revPBE run on RbBH₄ (rubidium tetrahydroborate), (001) film, about 10 Å thick (on the ordered crystal's own axes), with F for the outermost H finished: ionization potential = 6.20 eV
PBEsol run on PbZnS₂ (Cm), (010)-oriented surface, 5.7 Å film (remark: doubtful: the cells may differ in a second way, such as a distortion that only some of them made, so their differences needn't come from the stated change) finished: ionization potential = 5.14 eV
PBEsol run on Au₄NI (I4̄m2), (100)-oriented surface, 7.2 Å film finished: ionization potential = 4.43 eV
PBEsol run on K₂Sb₂HfS₆ (P3̄), (101̄0)-oriented surface, 11.7 Å film finished: ionization potential = 4.07 eV
PBE run on alpha-cadmium(II) sulfate, (100)-oriented surface, 13.0 Å film finished: ionization potential = 7.61 eV
PBE run on cubic gallium(III) arsenide, (110)-oriented surface, 12.2 Å film finished: ionization potential = 4.93 eV [experiment: ionisation energy 5.5 eV (zinc blende, single crystal, (110) face, cleaved in UHV)]
PW91 run on rock salt magnesia, (001)-oriented surface, 8.5 Å film finished: ionization potential = 5.29 eV [experiment: MgO (Fm-3m): ionisation energy 6.7 eV (MIES)]
r2SCAN run on La₂SSe₂ (P6̄m2), (112̄0)-oriented surface, 9.3 Å film finished: ionization potential = 4.06 eV
LDA run on Sb₂Te₃ (antimony tritelluride) (R3̄m), sheet, 3 layers finished: ionization potential = 4.85 eV
RPBE+U run on Cr2ICl2Br3, sheet finished: ionization potential = 6.66 eV
r2SCAN run on diamond cubic elemental silicon (Fd3̄m), (111)-oriented surface, 9.4 Å film, hydrogen-capped finished: ionization potential = 4.99 eV
PBE run on rutile-type zirconium oxide, (100)-oriented surface, 4.9 Å film finished: ionization potential = 7.58 eV
PW91 run on α-quartz beryllium difluoride, (0001)-oriented surface, 7.0 Å film finished: ionization potential = 9.78 eV
HSE06@PBE run on Pb₅S₄Se (C2/m), (100)-oriented surface, 18.5 Å film finished: ionization potential = 5.00 eV
optB88-vdW run on Sc₄AlInN₆ (Pmmn), (010)-oriented surface, 14.2 Å film finished: ionization potential = 3.63 eV
PBEsol run on BN (boron nitride), sheet finished: ionization potential = 5.89 eV
PBE+D3 run on SiO₂ (silicon dioxide) (Cc), (010)-oriented surface, 4.4 Å film finished: ionization potential = 8.32 eV [experiment: SiO2 (amorphous): ionisation energy 9.4 eV]
HSE06@PBE run on monoclinic GaAlO3 (C2/m), (001) surface, 11.1 Å film finished: ionization potential = 8.01 eV
r2SCAN run on zinc blende cuprous bromide, (110)-oriented surface, 6.1 Å film finished: ionization potential = 5.39 eV
LDA run on Cd₂Zn₃S₃Se₂ (R3m), (112̄0)-oriented surface, 4.0 Å film finished: ionization potential = 6.11 eV
PBE run on LuF₃ (lutetium trifluoride) (P3̄m1), (101̄0)-oriented surface, 13.4 Å film finished: ionization potential = 8.90 eV
r2SCAN run on In2GaAs2Sb (Imm2), (010) surface, 12.9 Å film finished: ionization potential = 4.75 eV
HSE06 run on rock salt caesium chloride, (110)-oriented surface, 9.7 Å film finished: ionization potential = 6.47 eV [experiment: CsCl (Pm-3m): ionisation energy 7.71 eV (photoelectric threshold)]
HSE06@PBE run on 3R-tungsten disulphide (R3m), sheet, 2 layers (remark: doubtful) finished: ionization potential = 5.48 eV [experiment: WS2 (R3m): ionisation energy 5.74 eV (film, 1 layer)]